First-principles data

1. beta-Cu2P2O7: DFT-PBE density of states within about 0.4 eV of the Fermi energy 0.151 states/eV per atom, spin polarisation near the Fermi level -18.51 %, max. atomic spin moment ms 0.634 μ_B
2. ordered Ba0.5Sr0.5Sb2O6 [No. 10], ε_[100] = +0.75%, uniaxial: DFT-PBEsol (remark: doubtful) hole conductivity effective mass (directional harmonic mean) 5.072 m0
3. Ta5N6 [P63/mcm]: rev-vdW-DF2 (remark: doubtful) density of states within about 0.4 eV of the Fermi energy 0.279 states/eV per atom
4. ordered AlP0.25As0.75 [No. 160]: PBE0 calculated bandgap 2.84 eV
5. NbO2 [No. 88], ε_[001] = -2.4%, uniaxial: DFT-r2SCAN ΔE vs. the undeformed cell 6.436 meV/atom, stress along the uniaxial loading direction (positive for tension) -7.175 GPa
6. In2Ga3PAs4 [R3m]: DFT-PBE volume per atom 25.7 Å3/atom
7. Cd2SSe [P3m1], +3% uniaxial strain along [0001]: GW (G0W0@LDA) calculated Eg^dir 1.044 eV
8. WO3 [Pm-3m], +2% uniaxial strain along [001]: MACE-MPA-0 (machine-learned potential) (remark: without LO-TO splitting) maximum zone-center phonon frequency (no LO-TO splitting) 571 1/cm
9. ordered LiCl0.8Br0.2 [No. 139]: DFT-PBEsol CBM effective mass 0.44 m0
10. MoS2, two-dimensional (2D) nanosheet, uniaxial strain εyy = +1%, y in-plane and ⊥ shortest lattice vector: non-SCC DFTB+LJ (tight binding) (remark: without LO-TO splitting) maximum zone-center phonon frequency (no LO-TO splitting) 724 1/cm
11. ordered Ru2Ge0.5Si0.5 [No. 174]: DFT-PBE lattice parameter a 6.186 Å, length of lattice vector c 7.679 Å, mass density 9.885 g/cm³, mean nearest-neighbour (NN) spacing 2.418 Å
12. ordered Hf0.25Zr0.75O2 [No. 38], P = 5 GPa: DFT-PBE volume per atom 11.1 Å3/atom
13. PdWS2Se2 [No. 10]: r²SCAN+rVV10 density of states within about 0.2 eV of the Fermi energy 0.552 states/eV per atom
14. HgTe [F-43m], on the lattice of CdTe: DFT (LDA) (remark: without LO-TO splitting) maximum zone-center phonon frequency (no LO-TO splitting) 125 1/cm; vs observed: HgTe (zinc blende, F-43m): highest zone-centre phonon = 116 cm⁻¹ (film, 1.5 K, resonant Raman scattering)
15. GaAl2AsSb2 [No. 44]: DFT (LDA) CBM effective mass 0.15 m0
16. Ga3PAs2 [No. 25]: DFT-HSE06 (remark: doubtful: it includes the strain energy of another functional's geometry) ΔE relative to the Pmn21 configuration 0.632 meV/atom
17. CaSrZr2O6 [P4/mmm]: rigid-ion Morse (force field) bulk modulus K 184 GPa
18. PtMn [No. 123], P = 10 GPa, initial space group Cmmm: MACE-MPA-0 (machine-learned potential) volume per atom 14.3 Å3/atom; vs observed: PtMn (P4/mmm) at ambient pressure: volume = 14.66 Å³/atom (diffraction)
19. Sr2ZrNbO6 [No. 123]: DFT-PBEsol volume per atom 13.5 Å3/atom
20. ordered Ge0.875Sn0.125 [No. 156]: DFT (LDA) lowest Γ-point phonon frequency excluding acoustic modes (imaginary reported as negative) 40.32 1/cm
21. pyrophanite (MnTiO3), ε_[0001] = +1%, uniaxial: DFT-PBEsol lattice parameter a 5.076 Å, length of lattice vector c 14.28 Å, mass density 4.716 g/cm³, mean nearest-neighbour (NN) spacing 1.926 Å, shortest Mn nearest-neighbour distance 2.070 Å, distance from manganese to the furthest atom in its first coordination sphere 2.218 Å; vs observed: unstrained MnTiO3 (pyrophanite, R-3): density = 4.58 g/cm³ (calculated from cell dimensions, X-ray cell); unstrained MnTiO3 (pyrophanite, ilmenite type, R-3): a = 5.155, c = 14.18 Å (298 K, X-ray diffraction)
22. ZrSi5C6 [No. 156]: DFT-PBEsol volume per atom 11.3 Å3/atom
23. calcite LuBO3, (0001) biaxial strain, ε = +2%: DFT-PBEsol hole conductivity effective mass (directional harmonic mean) 1.290 m0, ΔE vs. the undeformed cell 7.362 meV/atom, average in-plane stress (tensile positive) 5.448 GPa
24. Mo3Ru3Al5 [No. 8], (001) biaxial strain, ε = +2.4%: DFT (LDA) volume per atom 14.5 Å3/atom
25. ordered CdS0.5Te0.5 [No. 115]: DFT-PBEsol bulk modulus K 51 GPa
26. MoS3 [P21/m]: DFT-HSE06 calculated bandgap 1.02 eV
27. BiSbTe3 [Cm]: LAK (remark: doubtful: it includes the strain energy of another functional's geometry) energy measured from that of the Cm ordering with an unlike-pair fraction of 41% 2.737 meV/atom
28. wurtzite GaSb: DFT (LDA) elastic stiffness coefficient c44 25.84 GPa, Hill-averaged Poisson ratio 0.248, Vickers hardness predicted by an empirical model 4.896 GPa, polycrystalline longitudinal sound velocity 4.128 km s⁻¹, S-wave velocity of the polycrystalline material 2.391 km s⁻¹, Debye characteristic temperature from elastic data 260.1 K; vs observed: GaSb (F-43m): Knoop hardness = 4.41 GPa, longitudinal speed of sound = 4.3 km/s, transverse speed of sound = 2.52 km/s, Debye temperature = 267 K; GaSb (sphalerite, F-43m): Poisson's ratio = 0.3
29. CaF2-type NiSi2: DFT-PBE density of states within about 0.2 eV of the Fermi energy 0.299 states/eV per atom, average Fermi velocity 6.911 10⁵ m/s
30. La8N4S3Se3 [Pm], -2.25% biaxial strain in the (001) plane, other dimensions held: CHGNet 0.3.0 (machine-learned potential) ΔE vs. the undeformed cell 9.716 meV/atom, average in-plane stress (tensile positive) -2.816 GPa
31. Cd3SeTe2 [No. 44]: DFT-r2SCAN hole conductivity effective mass (directional harmonic mean) 0.216 m0
32. TaWCo6 [No. 187], ε_[0001] = -1%, uniaxial: DFT-PBEsol mean transverse normal strain 0.251 %